Relaxed structures from a DFT study of Sc on Mg's site in MgAl2O4 (Fd-3m)

They can include metastable forms and reference structures, such as a clean host or a free molecule. Learned potentials proposed many of the starting structures, and made any amorphous part.

A periodic cell (Al24Mg11O48Sc, charge +1), relaxed in HSE06:
84
Lattice="-8.0847 -4.0424 4.0424 -4.0424 4.0424 8.0847 -4.0424 8.0847 -4.0424" pbc="T T T"
Al -4.048 6.025 -2.017
O -5.95 6.174 -1.914
O -9.985 3.921 -0.121
O -4.149 6.174 -0.116
O -5.95 7.973 -0.115
Al -2.057 2.026 -0.01
Al -8.046 4.034 -0.009
Al -6.06 6.062 -0.003
O -3.937 1.909 0.108
O -6.165 4.154 0.107
O -7.981 5.95 0.109
Mg -7.07 1.008 1.007
Sc -11.116 5.051 1.007
Mg -7.073 9.094 1.007
O -3.934 0.114 1.903
O -10.218 1.918 1.905
O -2.119 1.906 1.903
O -7.982 4.157 1.903
O -6.165 5.952 1.905
Al -2.055 -0.006 2.023
Al -4.043 2.024 2.02
Al -6.056 4.038 2.021
Al -8.046 6.069 2.025
O -8.194 -0.112 2.13
O -5.953 2.13 2.13
O -12.244 3.921 2.138
O -4.149 3.928 2.128
O -9.985 6.181 2.137
O -8.195 7.972 2.129
Mg -5.043 -1.001 3.017
Mg -9.083 3.024 3.039
Mg -5.048 7.069 3.029
O -8.203 -1.902 3.92
O -9.992 -0.112 3.928
O -4.151 2.129 3.93
O -5.951 3.932 3.929
O -8.196 6.17 3.927
O -9.993 7.971 3.928
Al -8.089 0.035 4.033
Al -6.059 2.022 4.035
Al -4.045 4.039 4.036
Al -8.084 8.081 4.039
Al -12.132 4.034 4.077
O -10.219 4.157 4.14
O -12.013 5.95 4.141
Al -10.098 6.068 4.077
O -6.174 8.185 4.15
O -6.176 0.098 4.152
O -7.969 1.914 4.153
O -7.97 10.003 4.152
Mg -11.116 9.094 5.049
Mg -11.115 1.008 5.053
Mg -7.072 5.049 5.051
O -7.97 0.098 5.947
O -6.176 1.912 5.946
O -7.973 8.185 5.949
O -12.015 4.153 5.957
O -3.928 4.155 5.96
O -10.218 5.952 5.958
Al -6.057 0.033 6.066
Al -8.087 2.022 6.063
Al -10.101 4.037 6.065
Al -12.126 6.062 6.063
Al -6.061 8.081 6.061
O -9.992 2.13 6.169
O -8.193 3.932 6.172
O -14.036 6.174 6.172
O -5.949 6.171 6.173
O -12.237 7.973 6.173
Mg -9.105 -1.001 7.079
Mg -5.063 3.023 7.06
Mg -9.094 7.07 7.074
O -8.193 2.129 7.972
O -9.994 3.928 7.973
O -12.238 6.174 7.973
Al -10.103 2.024 8.078
Al -8.087 4.039 8.077
Al -14.139 6.025 8.075
O -10.219 0.114 8.189
O -12.014 1.909 8.186
O -6.162 4.155 8.195
O -10.219 1.907 10.003
Al -10.099 -0.006 10.067
Al -12.133 2.026 10.065

A periodic cell (Al24Mg11O48Sc, charge -1, atomic moments summing to 1.3 μB), relaxed in HSE06:
84
Lattice="-8.0847 -4.0424 4.0424 -4.0424 4.0424 8.0847 -4.0424 8.0847 -4.0424" pbc="T T T"
Al -4.043 6.061 -2.021
Al -6.068 8.074 -2.019
O -5.967 6.161 -1.901
O -9.958 3.871 -0.145
O -4.16 6.16 -0.094
O -5.958 7.968 -0.101
Al -2.069 2.032 -0.031
Al -8.076 4.034 -0.005
Al -6.061 6.057 0
O -3.951 1.902 0.102
O -6.17 4.144 0.116
O -7.964 5.951 0.123
Mg -7.062 1.006 0.999
Sc -11.115 5.24 1.007
Mg -7.069 9.097 1.004
O -3.937 0.099 1.903
O -10.215 1.911 1.908
O -2.145 1.907 1.898
O -7.969 4.152 1.915
O -6.158 5.945 1.919
Al -4.046 2.008 2.02
Al -6.061 4.03 2.019
Al -8.035 6.075 2.047
Al -10.082 8.105 2.041
O -8.208 -0.093 2.102
O -5.952 2.12 2.129
O -4.156 3.919 2.13
O -8.168 7.993 2.145
O -12.268 3.872 2.163
O -9.893 6.219 2.229
Mg -5.049 -1.031 3.027
Mg -9.099 3.03 3.023
Mg -5.053 7.084 3.029
O -8.295 -1.867 3.828
O -10.021 -0.093 3.914
O -4.155 2.121 3.928
O -5.951 3.917 3.927
Al -8.107 0.02 4.017
Al -6.06 2.009 4.036
Al -12.128 4.034 4.045
Al -4.041 4.028 4.035
O -8.157 6.192 3.966
O -9.977 7.993 3.954
Al -8.073 8.098 4.05
O -7.974 1.907 4.149
Al -10.076 6.076 4.087
O -6.169 8.205 4.146
O -6.18 0.086 4.155
O -10.207 4.152 4.153
O -12 5.951 4.158
O -7.972 9.996 4.15
Mg -7.073 5.028 5.05
Mg -11.124 1.006 5.06
Mg -11.118 9.097 5.053
O -7.968 0.086 5.943
O -6.173 1.908 5.95
O -3.936 4.152 5.943
O -12.006 4.144 5.952
O -10.203 5.945 5.964
O -7.976 8.205 5.954
Al -8.087 2.009 6.063
Al -10.103 4.03 6.062
Al -12.122 6.057 6.061
O -5.989 6.192 6.134
Al -14.141 8.074 6.054
Al -6.073 8.097 6.05
O -9.994 2.12 6.17
O -8.195 3.918 6.171
O -14.023 6.161 6.155
O -12.223 7.968 6.165
Mg -9.096 -1.03 7.074
Mg -5.046 3.031 7.077
Mg -9.094 7.084 7.069
O -8.195 2.12 7.968
O -9.993 3.919 7.967
O -12.216 6.16 7.962
Al -10.103 2.009 8.077
Al -8.088 4.028 8.081
Al -14.143 6.061 8.08
O -10.22 0.099 8.186
O -12.021 1.902 8.172
O -6.18 4.152 8.186
O -10.224 1.908 9.978
Al -12.153 2.032 10.054

A periodic cell (Al24Mg11O48Sc, atomic moments summing to 0.8 μB), relaxed in HSE06:
84
Lattice="-8.0847 -4.0424 4.0424 -4.0424 4.0424 8.0847 -4.0424 8.0847 -4.0424" pbc="T T T"
Al -4.048 6.071 -2.013
O -5.969 6.169 -1.898
O -9.906 3.909 -0.198
O -4.162 6.165 -0.092
O -5.982 7.962 -0.077
Al -2.049 2.031 -0.03
Al -8.046 4.034 -0.024
Al -6.066 6.062 0.009
O -3.938 1.909 0.101
O -6.16 4.149 0.112
O -7.974 5.947 0.118
Mg -7.06 1.009 0.998
Sc -11.113 5.046 1.008
Mg -7.077 9.103 1.018
O -3.937 0.111 1.904
O -10.215 1.941 1.903
O -2.131 1.912 1.903
O -7.968 4.147 1.91
O -6.163 5.943 1.922
Al -10.108 0.02 2.009
Al -2.049 -0.006 2.042
Al -4.04 2.021 2.016
Al -6.061 4.032 2.023
Al -8.048 6.07 2.046
Al -10.089 8.08 2.028
O -8.2 -0.092 2.108
O -5.947 2.122 2.129
O -4.152 3.925 2.132
O -8.173 7.989 2.144
O -12.316 3.907 2.213
O -9.908 6.201 2.209
Mg -5.041 -1.018 3.024
Mg -9.08 3.025 3.038
Mg -5.056 7.084 3.034
O -8.272 -1.882 3.845
O -10.01 -0.093 3.917
O -4.149 2.125 3.927
O -5.95 3.917 3.933
O -9.974 7.989 3.944
Al -8.09 -0.003 4.028
Al -6.057 2.006 4.038
Al -4.042 4.035 4.038
O -8.156 6.193 3.962
Al -8.072 8.103 4.046
Al -12.142 4.033 4.073
O -10.208 4.147 4.15
O -12 5.947 4.143
Al -10.072 6.07 4.069
O -6.167 8.22 4.145
O -6.169 0.091 4.15
O -7.965 1.9 4.152
O -7.967 10.027 4.151
Mg -7.069 5.038 5.049
Mg -11.1 9.103 5.04
Mg -11.12 1.008 5.057
O -7.968 0.091 5.948
O -6.17 1.9 5.948
O -3.927 4.152 5.945
O -12.006 4.149 5.958
O -10.196 5.943 5.955
O -7.973 8.22 5.951
Al -8.08 2.007 6.06
Al -10.094 4.032 6.057
Al -12.109 6.062 6.052
O -14.016 6.169 6.149
O -5.982 6.195 6.136
O -12.195 7.962 6.136
O -9.989 2.122 6.171
O -8.185 3.917 6.168
Mg -9.093 -1.017 7.077
Mg -5.058 3.032 7.06
Mg -9.084 7.084 7.062
O -8.19 2.125 7.969
O -9.986 3.925 7.966
O -12.21 6.165 7.957
Al -10.101 2.021 8.077
Al -8.079 4.035 8.075
Al -14.131 6.072 8.07
O -10.214 0.111 8.181
O -12.016 1.908 8.18
O -6.173 4.152 8.191
O -10.215 1.912 9.986
Al -10.076 -0.006 10.069
Al -12.147 2.031 10.068

A periodic cell (Al24Mg11O48Sc, charge +1), relaxed in DD-RSH-CAM:
84
Lattice="-8.0847 -4.0424 4.0424 -4.0424 4.0424 8.0847 -4.0424 8.0847 -4.0424" pbc="T T T"
Al -4.05 6.023 -2.018
O -5.948 6.174 -1.906
O -9.981 3.912 -0.122
O -4.15 6.171 -0.115
O -5.942 7.967 -0.117
Al -2.056 2.028 -0.009
Al -8.048 4.033 -0.009
Al -6.061 6.061 -0.003
O -3.935 1.912 0.107
O -6.176 4.157 0.111
O -7.982 5.952 0.109
Mg -7.066 1.005 1.008
Sc -11.111 5.048 1.012
Mg -7.07 9.091 1.008
O -3.931 0.12 1.894
O -10.227 1.916 1.896
O -2.125 1.906 1.9
O -7.983 4.165 1.899
O -6.169 5.95 1.899
Al -2.056 -0.007 2.024
Al -4.043 2.025 2.02
Al -6.058 4.037 2.022
Al -8.046 6.07 2.027
O -8.196 -0.117 2.135
O -5.947 2.131 2.134
O -12.245 3.912 2.142
O -4.152 3.924 2.138
O -9.978 6.184 2.145
O -8.195 7.966 2.136
Mg -5.044 -0.996 3.013
Mg -9.087 3.024 3.036
Mg -5.049 7.073 3.025
O -8.199 -1.901 3.924
O -9.987 -0.117 3.925
O -4.15 2.127 3.929
O -5.948 3.923 3.929
O -8.192 6.172 3.931
O -9.986 7.966 3.927
Al -8.089 0.035 4.033
Al -6.06 2.021 4.034
Al -4.047 4.039 4.038
Al -8.083 8.081 4.039
Al -12.131 4.033 4.075
O -10.224 4.165 4.139
O -12.014 5.952 4.14
Al -10.096 6.07 4.077
O -7.974 10.001 4.149
O -6.18 0.103 4.154
O -7.973 1.911 4.15
O -6.179 8.191 4.151
Mg -11.114 1.005 5.056
Mg -7.068 5.048 5.055
Mg -11.114 9.091 5.052
O -7.968 0.103 5.941
O -6.184 1.909 5.938
O -12.012 4.157 5.947
O -7.971 8.191 5.943
O -3.927 4.163 5.958
O -10.224 5.951 5.953
Al -6.056 0.034 6.066
Al -8.088 2.021 6.062
Al -10.1 4.037 6.065
Al -12.125 6.061 6.062
Al -6.061 8.082 6.061
O -9.988 2.131 6.176
O -8.194 3.923 6.175
O -14.028 6.173 6.174
O -5.941 6.176 6.181
O -12.239 7.967 6.181
Mg -9.11 -0.996 7.078
Mg -5.068 3.024 7.055
Mg -9.097 7.073 7.073
O -8.192 2.127 7.972
O -9.985 3.923 7.971
O -12.237 6.171 7.972
Al -10.102 2.025 8.079
Al -8.085 4.04 8.076
Al -14.14 6.024 8.073
O -10.229 0.12 8.192
O -12.014 1.912 8.187
O -6.164 4.163 8.196
O -10.222 1.905 9.997
Al -10.099 -0.007 10.067
Al -12.131 2.028 10.067

A periodic cell (Al24Mg11O48Sc, atomic moments summing to 0.9 μB), relaxed in DD-RSH-CAM with forces of up to 0.18 eV/Å left:
84
Lattice="-8.0847 -4.0424 4.0424 -4.0424 4.0424 8.0847 -4.0424 8.0847 -4.0424" pbc="T T T"
Al -4.058 6.068 -2.013
Al -6.089 8.073 -2.004
O -5.977 6.161 -1.889
O -9.902 3.885 -0.192
O -4.167 6.155 -0.087
O -5.97 7.954 -0.085
Al -2.057 2.042 -0.033
Al -8.049 4.025 -0.018
Al -6.068 6.057 0.01
O -3.943 1.911 0.104
O -6.171 4.147 0.121
O -7.979 5.943 0.116
Mg -7.057 1.006 0.999
Sc -11.117 5.058 1.005
Mg -7.073 9.093 1.015
O -3.934 0.115 1.896
O -10.231 1.935 1.891
O -2.138 1.91 1.895
O -7.969 4.15 1.91
O -6.169 5.938 1.917
Al -4.042 2.02 2.02
Al -6.062 4.029 2.029
Al -8.051 6.069 2.042
Al -10.089 8.084 2.03
O -8.214 -0.087 2.103
O -5.942 2.121 2.137
O -4.153 3.918 2.144
O -8.172 7.981 2.149
O -12.315 3.886 2.217
O -9.907 6.216 2.212
Mg -5.046 -1.013 3.023
Mg -9.09 3.022 3.031
Mg -5.059 7.085 3.03
O -8.283 -1.855 3.84
O -10.018 -0.086 3.906
O -4.148 2.122 3.93
O -5.947 3.909 3.937
O -9.971 7.982 3.947
Al -8.099 0.009 4.022
Al -6.057 2.005 4.04
Al -4.045 4.035 4.042
O -8.165 6.188 3.957
Al -8.077 8.099 4.043
Al -12.139 4.026 4.07
O -12.005 5.944 4.141
Al -10.079 6.068 4.067
O -6.178 8.225 4.14
O -7.974 10.016 4.148
O -6.18 0.099 4.152
O -7.97 1.902 4.152
O -10.212 4.151 4.153
Mg -11.105 9.092 5.048
Mg -11.121 1.006 5.065
Mg -7.071 5.039 5.05
O -7.967 0.099 5.941
O -6.178 1.897 5.944
O -12.001 4.147 5.95
O -3.931 4.165 5.944
O -10.203 5.938 5.95
O -7.98 8.225 5.942
Al -14.124 8.075 6.034
Al -6.074 8.11 6.046
Al -8.081 2.005 6.064
Al -10.093 4.029 6.06
Al -12.112 6.057 6.052
O -14.011 6.162 6.146
O -5.983 6.206 6.138
O -9.984 2.121 6.18
O -8.185 3.909 6.174
O -12.205 7.954 6.151
Mg -9.098 -1.012 7.074
Mg -5.061 3.033 7.06
Mg -9.092 7.085 7.061
O -8.19 2.121 7.973
O -9.978 3.918 7.969
O -12.208 6.154 7.954
Al -10.101 2.019 8.08
Al -8.08 4.034 8.076
Al -14.135 6.067 8.065
O -10.225 0.114 8.188
O -12.017 1.911 8.179
O -6.177 4.166 8.19
O -10.224 1.91 9.983
Al -12.153 2.041 10.066

A periodic cell (Al24Mg11O48Sc, charge -1, atomic moments summing to 1.4 μB), relaxed in DD-RSH-CAM with forces of up to 0.11 eV/Å left:
84
Lattice="-8.0847 -4.0424 4.0424 -4.0424 4.0424 8.0847 -4.0424 8.0847 -4.0424" pbc="T T T"
Al -4.049 6.062 -2.019
Al -6.071 8.075 -2.014
O -5.969 6.161 -1.887
O -9.934 3.864 -0.159
O -4.165 6.154 -0.088
O -5.951 7.96 -0.095
Al -2.072 2.041 -0.039
Al -8.066 4.028 -0.006
Al -6.062 6.054 0.006
O -3.95 1.908 0.099
O -6.172 4.144 0.125
O -7.967 5.949 0.125
Mg -7.056 1.005 0.999
Sc -11.121 5.203 1.003
Mg -7.065 9.094 1.01
O -3.93 0.11 1.894
O -10.227 1.918 1.896
O -2.143 1.914 1.889
O -7.967 4.154 1.914
O -6.162 5.939 1.921
Al -4.039 2.012 2.02
Al -6.059 4.027 2.025
Al -8.038 6.073 2.049
Al -10.082 8.098 2.04
O -8.222 -0.084 2.096
O -5.94 2.119 2.135
O -4.155 3.916 2.144
O -12.282 3.863 2.187
O -9.895 6.219 2.227
O -8.167 7.984 2.152
Mg -5.04 -1.021 3.02
Mg -9.101 3.026 3.023
Mg -5.057 7.088 3.028
O -8.302 -1.859 3.821
O -10.026 -0.084 3.899
O -4.15 2.118 3.928
O -5.947 3.905 3.931
Al -8.112 0.021 4.011
Al -6.058 2.003 4.036
Al -4.042 4.029 4.041
O -8.159 6.191 3.964
O -9.97 7.984 3.955
Al -8.074 8.101 4.048
O -7.975 1.902 4.148
Al -12.129 4.028 4.056
Al -10.074 6.073 4.084
O -6.179 8.217 4.141
O -7.977 10.001 4.147
O -6.186 0.085 4.153
O -10.209 4.154 4.156
O -11.998 5.949 4.155
Mg -11.123 1.004 5.066
Mg -7.072 5.028 5.05
Mg -11.112 9.093 5.057
O -7.969 0.085 5.936
O -6.181 1.894 5.942
O -3.939 4.165 5.941
O -7.98 8.217 5.943
O -11.998 4.145 5.95
O -10.203 5.939 5.96
Al -6.08 8.109 6.041
Al -8.087 2.003 6.065
Al -10.097 4.027 6.064
Al -12.117 6.054 6.06
O -5.995 6.211 6.127
Al -14.137 8.076 6.051
O -9.988 2.119 6.183
O -8.192 3.906 6.175
O -14.01 6.162 6.154
O -12.218 7.96 6.172
Mg -9.103 -1.021 7.082
Mg -5.055 3.031 7.068
Mg -9.094 7.088 7.065
O -8.193 2.118 7.972
O -9.979 3.916 7.968
O -12.211 6.155 7.958
Al -10.102 2.012 8.084
Al -8.082 4.029 8.08
Al -14.142 6.062 8.073
O -10.229 0.11 8.193
O -12.023 1.908 8.173
O -6.182 4.165 8.184
O -10.232 1.914 9.98
Al -12.161 2.041 10.051
